According to r²SCAN, Al₂AgMgY₄ (space group R3̄m, No. 166) has a volume of 25 Å3/atom. According to r²SCAN, RbFeTiS3 (space group Cmcm) has a volume of 22 Å3/atom. According to r²SCAN+rVV10, C₆H₆LiNO₄ (space group P2₁/c, No. 14) has a volume of 9 Å3/atom. Experimentally, C6H6LiNO4 (P21/c) has a volume of 9.57 Å³/atom (130 K, diffraction). At the r²SCAN level, MgSc2Zr3N6 (space group C2/m) shows a volume of 12 Å3/atom. According to r²SCAN, Mn₅Cr₃Ti₄ (space group Amm2, No. 38) has a volume of 14 Å3/atom. At the r²SCAN+rVV10 level, GaRb₃S₃ (space group C2/m, No. 12) shows a volume of 31 Å3/atom. According to r²SCAN+rVV10, ScTl₂NaI₆ (space group R3, No. 146) has a volume of 39 Å3/atom. According to r²SCAN, ScMg3 (space group P4/mmm) has a volume of 23 Å3/atom.